Calculated properties

| compound | space group | case | method | remark | highest-frequency Γ mode without LO–TO splitting [cm⁻¹] | measured |
|---|---|---|---|---|---|---|
| NbCr2CN2 | P3m1 | - | SevenNet-0 (machine-learned potential) | without LO-TO splitting | 711 | - |
| ordered Cd0.75Zn0.25S | P3m1 | on the lattice of Cd3ZnSe4 | GGA-PBE | without LO-TO splitting | 258 | - |
| InAlAsSb | Pmm2 | +2.4% biaxial strain in the (001) plane, other dimensions held | PET-MAD-S 1.6 (machine-learned potential) | without LO-TO splitting | 310 | - |
| Sr2YTaF12 | C222 | - | PET-MAD-S 1.6 (machine-learned potential) | without LO-TO splitting | 635 | - |
| GeBi2Te4 | I-4m2 | - | GGA-PBE | without LO-TO splitting | 99 | GeBi2Te4 (R-3m): highest zone-centre phonon = 159.8 cm⁻¹ (single crystal, 4 K, Raman scattering) |
| tungsten(IV) sulfide | P63/mmc | +0.75% uniaxial strain along [1-100] | PBE+D3(BJ) | without LO-TO splitting | 437 | unstrained WS2 (P63/mmc): highest zone-centre phonon = 438.3 cm⁻¹ (powder, 300 K, infrared reflectance) |
| ZrSiC2 | R3m | +2.25% uniaxial strain along [0001], other dimensions held | GGA-PBEsol | without LO-TO splitting | 726 | - |
| Ge2SiC | P-6m2 | at 1.5 GPa | r2SCAN+D3(BJ) | without LO-TO splitting | 513 | - |
| rutile GeO2 | P42/mnm | -2% biaxial strain in the (001) plane | GGA-PBE | without LO-TO splitting | 822 | unstrained GeO2 (rutile-type, P42/mnm): highest zone-centre phonon = 873 cm⁻¹ (300 K, micro-Raman spectroscopy) |
| AuSb2 | Pa-3 | - | vdW-DF2 | without LO-TO splitting | 140 | - |
| stannous iodide | - | atomically thin sheet | GGA-PBEsol | without LO-TO splitting | 149 | - |
| InAgOTe | P3m1 | - | MACE-MPA-0 (machine-learned potential) | doubtful: it relaxed to a cell whose proportions differ from the given one's by over 8%; without LO-TO splitting | 347 | - |